First-principles data

crystal & space group & case & method & remark & result & measured \\
\hline
GaAl$_3$P$_3$As & R3m & - & LDA & - & electron band mass 0.34 m₀ & - \\
In$_4$PAsSb$_2$ & P3m1 & - & PBEsol & without LO-TO splitting & highest phonon wavenumber at q = 0 (without LO–TO splitting) 298 1/cm & - \\
Ni$_3$Cu$_4$ & I4/mmm & - & MACE-MPA-0 (machine-learned potential) & - & bulk modulus B$_0$ 155 GPa & - \\
Cu$_2$ZnZrS$_4$ & I$\bar{4}$2m & -2.25% strain along [001], no Poisson relaxation & PBEsol & - & total energy per atom referenced to zero strain 3.251 meV/atom; σ (uniaxial, tension positive) -2.236 GPa & - \\
ordered Si$_{0.5}$Sn$_{0.5}$ & F$\bar{4}$3m & under uniaxial strain of +2% in the [111] direction & PBE0 & doubtful: the step to a band edge, which was taken from another method's bands, may not hold here & computed direct band gap 1.673 eV & - \\
boron monophosphide & P$\bar{6}$m2 & - & HSE03 & - & computed band gap 0.9 eV & BP (zinc blende, F-43m): band gap = 2.0 eV \\
Mo$_4$CoNi & R$\bar{3}$m & under 1.5 GPa & PBE & - & unit-cell parameter a 4.345 Å; lattice constant c 16.99 Å; ρ$_{calc}$ 8.993 g cm⁻³; average nearest-neighbor distance 2.332 Å; minimum first-shell coordination distance d$_{min}$ of Mo 2.306 Å; longest Mo–neighbour distance in the first coordination sphere 2.720 Å & - \\
silicon dicarbide & P$\bar{3}$m1 & +0.5% isotropic strain within the (0001) plane & Tersoff (force field) & without LO-TO splitting & highest phonon wavenumber at q = 0 (without LO–TO splitting) 2454 1/cm & - \\
AlBP$_2$ & P3m1 & - & LDA & - & cell volume per atom 15 Å³ per atom & - \\
barium monoferrite (BaFe$_2$S$_4$) & - & +2.4% isotropic strain within the (001) plane & PBE & - & hole effective mass (harmonic mean over directions) 1.978 m₀; largest atomic spin magnetic moment 2.631 Bohr magnetons; total energy per atom referenced to zero strain 4.771 meV/atom; mean in-plane stress (negative in compression) 1.503 GPa & - \\
anatase titanium(IV) oxide & I4$_1$/amd & +1.6% isotropic strain within the (100) plane & r²SCAN & - & computed direct band gap 2.854 eV & unstrained TiO2 (anatase, I41/amd): smallest direct gap = 3.98 eV (experiment quoted from earlier work) \\
CrSn$_7$Ge$_2$O$_{20}$ & C2/m & - & r²SCAN & - & magnetization M 0.1 μB/atom & - \\
BaB2ZrO6 & R-3 & -2% biaxial strain in the (0001) plane & PW91 & doubtful & electron band mass 2.07 m₀ & - \\
SnSSe & P3m1 & (0001) in-plane biaxial strain of +2.4%, no out-of-plane cell relaxation & rev-vdW-DF2 & - & total energy per atom referenced to zero strain 11.22 meV/atom; mean in-plane stress (negative in compression) 2.956 GPa & - \\
yttrium orthoniobate & P$\bar{4}$m2 & under 4 GPa & GW (G0W0@PBE) & - & computed band gap 2.8 eV & YNbO4 (C2/c) at ambient pressure: band gap = 4.4 eV (transmittance) \\
PdPtTe$_2$ & Pmmm & - & PBE & - & DOS within ~0.2 eV of E$_F$ 0.182 states/eV per atom; Fermi velocity averaged over the Fermi surface 5.265 10⁵ m/s & - \\
Pb$_2$OS & P$\bar{4}$m2 & - & LAK & - & electron band mass 0.17 m₀ & - \\
Mo3WS6Se2 & P3m1 & - & LDA & - & computed band gap 0.4 eV & - \\
Sn$_2$Cd$_2$SSe$_3$ & Pm & under 2 GPa & rev-vdW-DF2 & - & ρ$_{calc}$ 6.346 g cm⁻³; average nearest-neighbor distance 2.742 Å; d$_{avg}$ (Cd site to first-shell neighbours) 3.005 Å & - \\
GaAlS3 & Cm & - & r²SCAN+D4 & - & computed direct band gap 1.765 eV & - \\
Pt2AlCu9 & P4/mmm & - & PW91 & - & formation energy -0.2 eV atom⁻¹ & - \\
Ta$_2$WMo$_2$C$_5$ & P3m1 & +3% isotropic strain within the (0001) plane & PBEsol & - & cell volume per atom 11 Å³ per atom & - \\
barium ferroniobate & P4/mmm & (110) in-plane biaxial strain of +1.6%, no out-of-plane cell relaxation & LAK & - & magnetization M 0.5 μB/atom & - \\
NbTaSi2 & Pmm2 & - & SCAN & - & DOS within ~0.2 eV of E$_F$ 0.354 states/eV per atom; Fermi velocity averaged over the Fermi surface 6.733 10⁵ m/s & - \\